Simulation summary

At the DFT (PBEsol) level, wurtzite CdS (P63mc) (at 3 GPa) shows a hole mass (harmonic mean over directions) of 0.327 m_e, a shear modulus (Hill average) of 14.58 GPa, a Young's modulus (Hill average) of 41.06 GPa, an elastic constant C11 of 94.97 GPa and an elastic constant C12 of 67.82 GPa. Measurements on CdS (P63mc) at ambient pressure find a hole mass of 0.8 m_e (300 K) and a C12 of 52.12 GPa (quoted from Bolef et al.). Measurements on CdS (hexagonal, P63mc) at ambient pressure find a shear modulus of 15 GPa (293 K, polycrystal average from single-crystal data), a Young's modulus of 42 GPa (polycrystal, 293 K) and a C11 of 85.65 GPa (single crystal, constant electric field). According to DFT (PBEsol), KCl (external pressure of 2 GPa) has a hole mass (harmonic mean over directions) of 1.402 m_e, a shear modulus (Hill average) of 11.57 GPa, a Young's modulus (Hill average) of 30.54 GPa, an elastic constant C11 of 67.67 GPa and an elastic constant C12 of 8.44 GPa. In experiments on KCl (Fm-3m) at ambient pressure, the shear modulus is 9.51 GPa (isotropic average of measured elastic constants), the Young's modulus is 24 GPa (298 K, forged single crystal) and the C12 is 6.6 GPa (300 K). In experiments on KCl (rock-salt, Fm-3m) at ambient pressure, the C11 is 39.8 GPa (single crystal, 293 K).